formula	space group	system	experiment	theory	mean atomic volume [Å³ per atom]
BiClS	P3m1	-	BiClS (Pnma): volume 25.79 Å³/atom (diffraction)	PET-MAD-S 1.6+D3(BJ) (machine-learned potential)	28
AlNbV	Imma	-	-	BEEF-vdW	16
IrCu	P4/nmm	-	-	r²SCAN	13
Nb5V2	R-3m	-	-	PET-OMAD-S (machine-learned potential)	16
InNiPdZn	F-43m	-	-	r²SCAN	15
PdZr2	Fmmm	-	PdZr2 (I4/mmm): volume 19.87 Å³/atom (diffraction)	PET-OMat-S (machine-learned potential)	20
Al2GaP3	C2221	-	-	PET-OMAD-S (machine-learned potential)	20
In5NP2As2	R3m	-	-	r2SCAN+SOC	25
Ti3Pt3Ge2Si	I-4m2	-	-	r²SCAN	17
Ag2PbS4Zn	I-4	under biaxial strain of -0.5% in the (001) plane	-	r²SCAN	24
Ag2CdI4	P-42m	-	-	GFN1-xTB (tight binding)	38
Cl3Cs2FKRb	Pm	-	-	r²SCAN	35
AlBaGa2Zn	I-4m2	ε_[001] = +1%, uniaxial	-	r2SCAN+SOC	22
Ti2MoPt	P4/mmm	-	-	AM05	15
2H-InCuO2	P63/mmc	-	InCuO2 (R-3m): volume 13.60 Å³/atom (diffraction)	PBEsol+U	14
Cd3Hg2Te5	I-4m2	-	-	PBEsol0+SOC	34